DFT results

Compound, Space group, System, Functional, Result, measured
ordered Mg0.5Zn0.5O, "R3m, #160", (0001) plane strained biaxially by -3%, GGA-PBE, cell parameter a 3.172 angstrom; c-axis lattice parameter 16.24 angstrom; density ρ 4.282 g cm⁻³; average distance from each atom to its closest neighbor 1.967 angstrom; smallest first-neighbour distance of zinc 1.985 angstrom; maximum distance from Zn to its first-shell neighbors 1.988 angstrom, -
Cs3MgFe2F9 (cesium magnesium iron fluoride), "P63/mmc, #194", -, PBE+U, cell parameter a 6.217 angstrom; c-axis lattice parameter 14.83 angstrom, -
MoCoCu2 intermetallic, "Amm2, #38", +2% uniaxial deformation along [100], GGA-PBE, cell parameter a 4.380 angstrom; cell length b 5.123 angstrom; c-axis lattice parameter 9.090 angstrom; density ρ 9.183 g cm⁻³; average distance from each atom to its closest neighbor 2.531 angstrom; smallest first-neighbour distance of cobalt 2.562 angstrom, -
α-hexaboron monoxide, -, +0.8% uniaxial deformation along [1-100], GGA-PBEsol, cell parameter a 5.400 angstrom; c-axis lattice parameter 12.25 angstrom; density ρ 2.616 g cm⁻³; average distance from each atom to its closest neighbor 1.578 angstrom; smallest first-neighbour distance of oxygen 1.490 angstrom; maximum distance from O to its first-shell neighbors 1.495 angstrom, "unstrained B6O (R-3m): a = 5.386, c = 12.319 Å (diffraction), density 2.601 g/cm³"
ordered Sn0.5Ge0.5S, "R-3m, #166", -, GGA-PBEsol, cell parameter a 3.909 angstrom; c-axis lattice parameter 19.31 angstrom; density ρ 4.981 g cm⁻³; average distance from each atom to its closest neighbor 2.738 angstrom, -
Hf5MoC4, P-3m1, at 8 GPa, GGA-PBEsol, cell parameter a 3.179 angstrom; c-axis lattice parameter 15.69 angstrom; density ρ 12.54 g cm⁻³; average distance from each atom to its closest neighbor 2.181 angstrom; smallest first-neighbour distance of carbon 2.158 angstrom; maximum distance from C to its first-shell neighbors 2.289 angstrom, -
MoSi3C4, "Cm, #8", -2% uniaxial deformation along [001], GGA-PBE, cell parameter a 20.88 angstrom; cell length b 3.169 angstrom; c-axis lattice parameter 5.414 angstrom; density ρ 4.272 g cm⁻³; average distance from each atom to its closest neighbor 1.906 angstrom; smallest first-neighbour distance of carbon 1.856 angstrom, -
orthorhombic magnesium silicon nitride, "Pna21, #33", -, GGA-PBEsol, cell parameter a 5.278 angstrom; cell length b 6.473 angstrom; c-axis lattice parameter 4.996 angstrom; density ρ 3.129 g cm⁻³; average distance from each atom to its closest neighbor 1.827 angstrom; shortest Mg nearest-neighbor distance 2.071 angstrom, "a = 5.282, b = 6.459, c = 4.986 Å (293 K, powder XRD, on the paper's own axes), density 3140 kg/m³ (ceramic, 300 K)"
IrPdSi2 (iridium palladium silicide), "Pmn21, #31", (001) plane strained biaxially by +3%, r²SCAN, cell parameter a 3.615 angstrom; cell length b 5.611 angstrom; c-axis lattice parameter 5.919 angstrom; density ρ 9.815 g cm⁻³; average distance from each atom to its closest neighbor 2.406 angstrom; smallest first-neighbour distance of iridium 2.418 angstrom, -
orthorhombic NiGe, Pnma, -, GGA-PBE, cell parameter a 5.399 angstrom; cell length b 3.481 angstrom; c-axis lattice parameter 5.846 angstrom; density ρ 7.938 g cm⁻³; average distance from each atom to its closest neighbor 2.355 angstrom; smallest first-neighbour distance of nickel 2.355 angstrom, "a = 5.381, b = 3.428, c = 5.811 Å (diffraction, on the paper's own axes)"
YSc2InN4, P2/m, +1.5% biaxial strain in the (001) plane, GGA-PBEsol, cell parameter a 5.697 angstrom; cell length b 3.319 angstrom; c-axis lattice parameter 5.654 angstrom; density ρ 5.792 g cm⁻³; average distance from each atom to its closest neighbor 2.287 angstrom; smallest first-neighbour distance of nitrogen 2.247 angstrom, -
Er2Fe11Ni6 intermetallic, "R-3m, #166", -, GGA-PBE, cell parameter a 8.394 angstrom; c-axis lattice parameter 12.11 angstrom, -
GeSi2, C2/m, +3.6% uniaxial strain along [100], GGA-PBEsol, cell parameter a 13.39 angstrom; cell length b 3.893 angstrom; c-axis lattice parameter 5.497 angstrom; density ρ 3.320 g cm⁻³; average distance from each atom to its closest neighbor 2.381 angstrom; smallest first-neighbour distance of silicon 2.365 angstrom, -
ZrCo6Ge3Si3, "P-6m2, #187", at 3 GPa, r²SCAN, cell parameter a 4.916 angstrom; c-axis lattice parameter 7.577 angstrom; density ρ 7.822 g cm⁻³; average distance from each atom to its closest neighbor 2.369 angstrom; smallest first-neighbour distance of zirconium 2.603 angstrom; maximum distance from Zr to its first-shell neighbors 3.127 angstrom, -
BaSc2SnO6 (barium scandium tin oxide), "R32, #155", -, GGA-PBEsol, cell parameter a 5.670 angstrom; c-axis lattice parameter 14.30 angstrom; density ρ 5.530 g cm⁻³; average distance from each atom to its closest neighbor 2.050 angstrom; smallest first-neighbour distance of oxygen 1.994 angstrom; maximum distance from O to its first-shell neighbors 2.239 angstrom, -
PbZrTe3 (lead zirconium telluride), "R3m, #160", -, rev-vdW-DF2, cell parameter a 4.096 angstrom; c-axis lattice parameter 33.29 angstrom; density ρ 7.018 g cm⁻³; average distance from each atom to its closest neighbor 2.949 angstrom, -
MoSeTe, P-3m1, -, PBE+D3(BJ), cell parameter a 3.387 angstrom; c-axis lattice parameter 13.23 angstrom; density ρ 7.644 g cm⁻³; average distance from each atom to its closest neighbor 2.597 angstrom, -
Cs6CoZnCl10, I-42m, -, GGA-PBEsol, cell parameter a 9.131 angstrom; c-axis lattice parameter 14.29 angstrom; density ρ 3.557 g cm⁻³; average distance from each atom to its closest neighbor 2.770 angstrom, -
Hf5ZrN6, P-62m, -, GGA-PBE, cell parameter a 5.482 angstrom; c-axis lattice parameter 5.459 angstrom; density ρ 12.48 g cm⁻³; average distance from each atom to its closest neighbor 2.271 angstrom; smallest first-neighbour distance of nitrogen 2.267 angstrom; maximum distance from N to its first-shell neighbors 2.299 angstrom, -
InGaPSb, "Pmm2, #25", -, GGA-PBE, cell parameter a 4.253 angstrom; cell length b 4.313 angstrom; c-axis lattice parameter 6.130 angstrom; density ρ 4.980 g cm⁻³; average distance from each atom to its closest neighbor 2.559 angstrom, -
Ga2Al2SnO8 (gallium aluminum tin oxide), "C2/m, #12", +1% uniaxial deformation along [001], GGA-PBE, cell parameter a 12.01 angstrom; cell length b 3.062 angstrom; c-axis lattice parameter 9.704 angstrom; density ρ 4.935 g cm⁻³; average distance from each atom to its closest neighbor 1.892 angstrom; smallest first-neighbour distance of tin 2.057 angstrom, -
indium gallium zinc oxide, "Imma, #74", -, GGA-PBEsol, cell parameter a 6.048 angstrom; cell length b 6.187 angstrom; c-axis lattice parameter 8.656 angstrom; density ρ 6.437 g cm⁻³; average distance from each atom to its closest neighbor 2.022 angstrom, "InGaZnO4 (R-3m): density 6.1 g/cm³ (single crystal, epitaxial film, X-ray reflectivity)"
In3GaSbAs3, "Pmm2, #25", (001) plane strained biaxially by -1%, r²SCAN, cell parameter a 4.267 angstrom; cell length b 4.292 angstrom; c-axis lattice parameter 12.38 angstrom; density ρ 5.570 g cm⁻³; average distance from each atom to its closest neighbor 2.608 angstrom; smallest first-neighbour distance of arsenic 2.521 angstrom, -
karrooite (magnesium dititanate), -, at 9 GPa, GGA-PBEsol, cell parameter a 3.684 angstrom; cell length b 9.549 angstrom; c-axis lattice parameter 9.778 angstrom; density ρ 3.863 g cm⁻³; average distance from each atom to its closest neighbor 1.862 angstrom; smallest first-neighbour distance of oxygen 1.787 angstrom, "MgTi2O5 (Cmcm): a = 3.745, b = 9.728, c = 9.99 Å (diffraction, on the paper's own axes); MgTi2O5 (Cmcm) at ambient pressure: density 3.58 g/cm³"